| Formula | Space group | Case | measured | Functional | Remark | Result |
|---|---|---|---|---|---|---|
| CoPt6Cu5 | Immm | - | - | EAM (force field) | - | GH 54.50 GPa; Hill-averaged Young's modulus 149.9 GPa; Poisson's ratio (Voigt–Reuss–Hill average) 0.376; polycrystalline P-wave velocity 4.045 km s⁻¹; vt (polycrystal) 1.806 km s⁻¹; Debye temperature from elastic constants 259.2 K |
| Rb2TeCl4I2 | I4/m | on the lattice of Cs2TeCl4I2 | - | PBEsol | - | GH 3.24 GPa; Hill-averaged Young's modulus 8.53 GPa; c11 11.27 GPa; c12 4.59 GPa; c13 7.01 GPa |
| LiRhSe2 | P-3m1 | at 4 GPa | - | vdW-DF-cx | - | GH 44.09 GPa; Hill-averaged Young's modulus 113.4 GPa; c11 168.0 GPa; c12 76.08 GPa; c13 63.17 GPa |
| Fe9CoPt2 | C2/m | - | - | SevenNet-l3i5 (machine-learned potential) | - | GH 36.48 GPa; Hill-averaged Young's modulus 102.2 GPa; Poisson's ratio (Voigt–Reuss–Hill average) 0.402; polycrystalline P-wave velocity 4.625 km s⁻¹; vt (polycrystal) 1.876 km s⁻¹; Debye temperature from elastic constants 271.0 K |
| MnSi | Pm-3m | - | - | PET-OMat-S (machine-learned potential) | - | GH 54.39 GPa; Hill-averaged Young's modulus 148.9 GPa; c11 223.3 GPa; c12 171.8 GPa; c44 89.31 GPa; Poisson's ratio (Voigt–Reuss–Hill average) 0.369 |
| CoPt2Cu | P4/mmm | - | - | EAM (force field) | - | GH 59.67 GPa; Hill-averaged Young's modulus 163.8 GPa; c11 311.5 GPa; c12 147.8 GPa; c13 193.2 GPa; c33 239.2 GPa |
| CsCuF6 | R-3 | - | - | PBEsol | - | GH 5.04 GPa; Hill-averaged Young's modulus 13.52 GPa; c11 22.88 GPa; c12 11.79 GPa; c13 6.03 GPa |
| MgCu2Ga | I-4m2 | - | - | MACE-MPA-0 (machine-learned potential) | - | GH 24.36 GPa; Hill-averaged Young's modulus 66.53 GPa; c11 99.69 GPa; c12 88.30 GPa; c13 64.53 GPa; c33 110.1 GPa |
| Fe2InSi | P4/mmm | - | - | MACE-MPA-0 (machine-learned potential) | - | GH 50.68 GPa; Hill-averaged Young's modulus 129.7 GPa; c11 156.0 GPa; c12 59.63 GPa; c13 78.80 GPa; c33 138.0 GPa |
| Ni5Si3 | Cmmm | - | Ni5Si3 (phase not stated): Young's modulus = 176.58 GPa | PET-OMat-S (machine-learned potential) | - | GH 66.96 GPa; Hill-averaged Young's modulus 180.7 GPa; Poisson's ratio (Voigt–Reuss–Hill average) 0.349; polycrystalline P-wave velocity 6.359 km s⁻¹; vt (polycrystal) 3.061 km s⁻¹; Debye temperature from elastic constants 461.1 K |
| Ag2HgGeTe4 | Pmn2_1 | - | - | MACE-MPA-0 (machine-learned potential) | - | GH 10.72 GPa; Hill-averaged Young's modulus 28.97 GPa; Poisson's ratio (Voigt–Reuss–Hill average) 0.352; polycrystalline P-wave velocity 2.755 km s⁻¹; vt (polycrystal) 1.317 km s⁻¹; Debye temperature from elastic constants 136.7 K |
| InAsS | C2/m | - | - | rev-vdW-DF2 | - | GH 11.34 GPa; Hill-averaged Young's modulus 28.73 GPa; Poisson's ratio (Voigt–Reuss–Hill average) 0.267 |
| Co6IrPt | P4/mmm | - | - | SevenNet-l3i5 (machine-learned potential) | - | GH 101.7 GPa; Hill-averaged Young's modulus 264.0 GPa; c11 268.8 GPa; c12 185.5 GPa; c13 184.0 GPa; c33 317.9 GPa |
| Ga4PAsSb2 | Amm2 | - | - | LDA | - | GH 37.45 GPa; Hill-averaged Young's modulus 94.79 GPa; Poisson's ratio (Voigt–Reuss–Hill average) 0.266; empirically estimated Vickers hardness 5.655 GPa; polycrystalline P-wave velocity 4.671 km s⁻¹; vt (polycrystal) 2.640 km s⁻¹ |
| Ni3Au2Ga2 | R-3m | - | - | PET-OMat-S (machine-learned potential) | - | GH 23.47 GPa; Hill-averaged Young's modulus 66.09 GPa; Poisson's ratio (Voigt–Reuss–Hill average) 0.408; polycrystalline P-wave velocity 3.589 km s⁻¹; vt (polycrystal) 1.415 km s⁻¹; Debye temperature from elastic constants 196.4 K |
| Ba3Ag2Sb4 | C2/m | - | - | PBEsol | - | GH 19.52 GPa; Hill-averaged Young's modulus 50.13 GPa; Poisson's ratio (Voigt–Reuss–Hill average) 0.284; polycrystalline P-wave velocity 3.168 km s⁻¹; vt (polycrystal) 1.740 km s⁻¹; Debye temperature from elastic constants 182.1 K |
| Pb5MgSe3Te3 | P3m1 | - | - | MACE-MPA-0 (machine-learned potential) | - | GH 19.50 GPa; Hill-averaged Young's modulus 50.78 GPa; c11 62.35 GPa; c12 30.38 GPa; c13 33.70 GPa; c33 65.78 GPa |
| hexagonal Mn3Sn | P6_3/mmc | - | C13 = 18.1 GPa (hexagonal kagome, antiferromagnetic, single crystal, 300 K, resonant ultrasound spectroscopy), C33 = 165.3 GPa (hexagonal kagome, antiferromagnetic, single crystal, 300 K, resonant ultrasound spectroscopy) | MACE-MPA-0 (machine-learned potential) | - | GH 49.46 GPa; Hill-averaged Young's modulus 123.4 GPa; c11 160.0 GPa; c12 62.85 GPa; c13 29.61 GPa; c33 170.9 GPa |
| TaHf7N4 | P3m1 | - | - | MACE-MPA-0 (machine-learned potential) | - | GH 97.53 GPa; Hill-averaged Young's modulus 252.2 GPa; c11 368.3 GPa; c12 125.5 GPa; c13 121.6 GPa; c33 351.3 GPa |
| Mg2Cd2Zn3S7 | Cm | - | - | MACE-MPA-0 (machine-learned potential) | - | GH 22.52 GPa; Hill-averaged Young's modulus 60.01 GPa; Poisson's ratio (Voigt–Reuss–Hill average) 0.332; polycrystalline P-wave velocity 4.964 km s⁻¹; vt (polycrystal) 2.488 km s⁻¹; Debye temperature from elastic constants 293.8 K |
| MnZn | P4/mmm | in the MnAl lattice | - | MACE-MPA-0 (machine-learned potential) | doubtful: it relaxed to a cell whose proportions differ from the given one's by over 8% | GH 60.27 GPa; Hill-averaged Young's modulus 155.1 GPa; c11 180.8 GPa; c12 57.84 GPa; c13 115.7 GPa; c33 164.1 GPa |
| YVO4 | I41/amd | - | Young's modulus = 133 GPa, C11 = 244.5 GPa (zircon, 300 K, ultrasonic), C12 = 48.9 GPa, C13 = 81.2 GPa | r2SCAN | - | GH 53.33 GPa; Hill-averaged Young's modulus 142.0 GPa; c11 254.2 GPa; c12 50.26 GPa; c13 88.64 GPa |
| 4H-Ge | - | - | Ge (Fd-3m): shear modulus = 55.3 GPa, Young's modulus = 128 GPa | Tersoff (force field) | - | GH 58.08 GPa; Hill-averaged Young's modulus 138.8 GPa; c11 156.7 GPa; c12 39.47 GPa; c13 31.26 GPa; c33 164.9 GPa |
| WAu7 | I4/mmm | - | - | PET-OMat-S (machine-learned potential) | - | GH 26.83 GPa; Hill-averaged Young's modulus 76.09 GPa; c11 182.0 GPa; c12 132.9 GPa; c13 146.8 GPa; c33 170.0 GPa |